Calculated properties

## SnPt$_8$ (I4/mmm), (100) slab, 8.4-Å-thick slab
r2SCAN+D3(BJ)+SOC results
calculated band gap E$_g$: 0.0 eV

## GaBiSe2Te (P3m1)
rev-vdW-DF2 results
calculated band gap E$_g$: 0.0 eV

## SnHf$_5$Sb$_2$ (I4/mcm), (101) slab, 12.5-Å-thick slab
DFT (r2SCAN) results
calculated band gap E$_g$: 0.0 eV

## Cu$_6$La$_2$Sr (P6/mmm), (10$\bar{1}$0) slab, 12.8-Å-thick slab
DFT (r2SCAN) results
calculated band gap E$_g$: 0.0 eV

## Fe5Al4Si (P4/mmm)
DFT (r2SCAN) results
remark: doubtful: it relaxed to a cell whose proportions differ from the given one's by over 8%
calculated band gap E$_g$: 0.0 eV

## plutonium monophosphide (Fm$\bar{3}$m)
hybrid DFT (HSE06) results
calculated band gap E$_g$: 0.0 eV
experimental value: band gap 0 eV (a metal, no gap)

## Al$_3$V$_5$ (I$\bar{4}$m2)
HSEsol results
calculated band gap E$_g$: 0.0 eV

## NbTa$_{10}$ (C2/m), (001) slab, 21.3-Å-thick slab
SG4 results
calculated band gap E$_g$: 0.0 eV

## Ga$_2$Cu$_2$Y (P4/nmm)
r2SCAN+SOC results
calculated band gap E$_g$: 0.0 eV

## NiTi$_2$As (P2$_1$/m), (100) slab, 9.3-Å-thick slab
DFT (r2SCAN) results
calculated band gap E$_g$: 0.0 eV

## Na2CuF4 (P21/c), (010) surface, 13.8 Å film
DFT-PBEsol results
calculated band gap E$_g$: 0.9 eV

## La2CrO6 (C2/c), (001) surface, 16.0 Å film
hybrid DFT (HSE06) results
calculated band gap E$_g$: 3.3 eV
experimental value: bulk La2CrO6 (C2/c): band gap 2.39 eV (powder, diffuse reflectance absorption edge)

## Y3Au4Ga2 (C2/m), (110) surface, 8.2 Å film
HISS+SOC results
calculated band gap E$_g$: 0.0 eV

## MnPrSi (P4/nmm), (100) slab, 3.9-Å-thick slab
v2-sregTM results
calculated band gap E$_g$: 0.0 eV

## TaW4Mo4 (I4/mmm), (100) surface, 9.5 Å film
hybrid DFT (HSE06) results
calculated band gap E$_g$: 0.0 eV

## AlAg$_6$ (R$\bar{3}$), (11$\bar{2}$0) slab, 3.8-Å-thick slab
hybrid DFT (HSE06) results
calculated band gap E$_g$: 0.0 eV

## ordered W$_{0.6}$Mo$_{0.4}$S$_{1.2}$Se$_{0.8}$ (Cm), two-dimensional (2D) nanosheet, 2L
HISS results
calculated band gap E$_g$: 1.9 eV

## AgLaSrSe$_3$ (P2$_1$/m)
HISS+SOC results
calculated band gap E$_g$: 2.2 eV

## AlAg (P4/mmm), (100) slab, 12.8-Å-thick slab
DFT (LDA) results
calculated band gap E$_g$: 0.0 eV

## Mo$_3$Ti$_2$ (R$\bar{3}$m), (11$\bar{2}$0) slab, 6.6-Å-thick slab
DFT (r2SCAN) results
calculated band gap E$_g$: 0.0 eV

## Ag$_4$YLa$_5$ (P4/mmm), (110) slab, 10.6-Å-thick slab
HISS results
calculated band gap E$_g$: 0.0 eV

## FeCo (Pm$\bar{3}$m)
hybrid DFT (HSE06) results
calculated band gap E$_g$: 0.0 eV
experimental value: FeCo (phase not stated): band gap 0 eV (metallic, no gap)

## AgSbS (Pnma), (100) slab, 12.3-Å-thick slab
DFT (r2SCAN) results
calculated band gap E$_g$: 0.5 eV

## ZrMgSb, (100)-oriented slab, slab thickness of about 11 Å, indexed in the ordered cell, Mg atoms nearest the surface replaced with In
HSEsol results
calculated band gap E$_g$: 0.0 eV